{"formula": "(110) cubic InP surface", "sg": "F4̄3m, no. 216", "case": "slab thickness = 6.2 Å", "xc": "PBE+D3(BJ)", "calculated energy gap [eV]": 0.68, "lab value": "bulk InP (F-43m): band gap = 1.34 eV (298 K)"}
{"formula": "1T-TiTe2", "sg": "P-3m1", "case": "sheet, 4 layers", "xc": "vdW-DF-C09", "calculated energy gap [eV]": 0.00, "lab value": "bulk TiTe2 (P-3m1): band gap = 0 eV (metallic, no gap)"}
{"formula": "orthorhombic Sb₂Se₃", "case": "two-dimensional crystal, 1 layer thick", "xc": "r²SCAN+D4", "calculated energy gap [eV]": 1.04, "lab value": "bulk Sb2Se3 (Pnma): band gap = 1.15 eV"}
{"formula": "(010) ordered Cd₀.₇₅Zn₀.₂₅Te surface", "sg": "Cm, no. 8", "case": "slab thickness = 11.3 Å", "xc": "PBEsol", "calculated energy gap [eV]": 1.57}
{"formula": "GaAlN2", "sg": "R3m", "case": "(11-20) surface, 9.5 Å film", "xc": "rSCAN", "calculated energy gap [eV]": 2.32}
{"formula": "TiZrHfN₃", "sg": "P3m1, no. 156", "xc": "PBEsol", "calculated energy gap [eV]": 0.00}
{"formula": "ordered In₀.₅Ga₀.₅N", "sg": "R3m, no. 160", "xc": "HSE06@PBE", "calculated energy gap [eV]": 1.16, "lab value": "In0.5Ga0.5N (alloy, wurtzite, P63mc): band gap = 1.75 eV (film, 295 K, optical absorption)"}
{"formula": "wurtzite AlN", "sg": "P63mc", "case": "(10-10) surface, 8.1 Å film", "xc": "HSE06@PBE", "calculated energy gap [eV]": 3.84, "lab value": "bulk AlN (wurtzite, P63mc): band gap = 6.28 eV (300 K)"}
{"formula": "Ga₂AgLiTe₄", "sg": "I4̄, no. 82", "xc": "LDA", "calculated energy gap [eV]": 0.92}
{"formula": "ZrGeSi4N8", "sg": "Pm", "xc": "PBE0", "calculated energy gap [eV]": 4.70}
{"formula": "InScGa2Al2N6", "sg": "Cm", "xc": "r²SCAN", "calculated energy gap [eV]": 2.28}
{"formula": "CoSbS", "sg": "P213", "xc": "HSE06", "calculated energy gap [eV]": 1.31, "lab value": "CoSbS (Pbca): band gap = 0.69 eV (thermal gap from high-temperature resistivity, Arrhenius fit of resistivity)"}
{"formula": "TiOBr", "sg": "Pmmn", "xc": "r²SCAN+D3(BJ)", "calculated energy gap [eV]": 0.00, "lab value": "band gap = 1.65 eV (bulk)"}
{"formula": "GaCuI₄", "sg": "C2/m, no. 12", "xc": "vdW-DF-cx", "calculated energy gap [eV]": 0.00}
{"formula": "AgP2", "sg": "P21/c", "case": "(001) surface, 7.1 Å film", "xc": "PBEsol", "remark": "doubtful: the gap is so narrow that the bands may be crossed or inverted", "calculated energy gap [eV]": 0.05}
{"formula": "HfSSe", "sg": "P21/m", "xc": "HSE06@PBE", "calculated energy gap [eV]": 1.53}
{"formula": "(112̄0) ordered Mg₀.₂₅Zn₀.₇₅O surface", "sg": "P3m1, no. 156", "case": "slab thickness = 4.9 Å", "xc": "HSE06@PBE", "calculated energy gap [eV]": 3.57, "lab value": "Mg0.25Zn0.75O (alloy, P63mc): band gap = 3.83 eV (film, optical absorption)"}
{"formula": "(001) SrCsBr₃ surface", "sg": "Pnma, no. 62", "case": "slab thickness = 16.2 Å", "xc": "PBEsol", "calculated energy gap [eV]": 4.18}
{"formula": "Li2AgSn2", "sg": "I41/amd", "xc": "PBEsol", "calculated energy gap [eV]": 0.00}
{"formula": "(110) antifluorite Mg₂Si surface", "case": "slab thickness = 11.2 Å", "xc": "HSE06", "calculated energy gap [eV]": 0.80, "lab value": "bulk Mg2Si (Fm-3m): band gap = 0.77 eV (extrapolated to 0 K)"}
{"formula": "CdZnBr4", "sg": "C2/m", "case": "sheet, 2 layers", "xc": "HSE06@PBE", "calculated energy gap [eV]": 4.21}
{"formula": "Bi₂S₂Se", "case": "two-dimensional crystal", "xc": "HSE06", "calculated energy gap [eV]": 1.64}
{"formula": "(112̄0) ordered Mg₀.₅Zn₀.₅O surface", "sg": "P6̄m2, no. 187", "case": "slab thickness = 5.3 Å", "xc": "LDA", "calculated energy gap [eV]": 1.55, "lab value": "Mg0.5Zn0.5O (alloy): band gap = 4.5 eV (film)"}
{"formula": "CuPt-ordered Ga2AsSb", "sg": "R3m", "case": "(11-20) surface, 6.3 Å film", "xc": "PBE", "calculated energy gap [eV]": 0.18, "lab value": "bulk GaAs0.5Sb0.5 (alloy, F-43m): band gap = 0.81 eV"}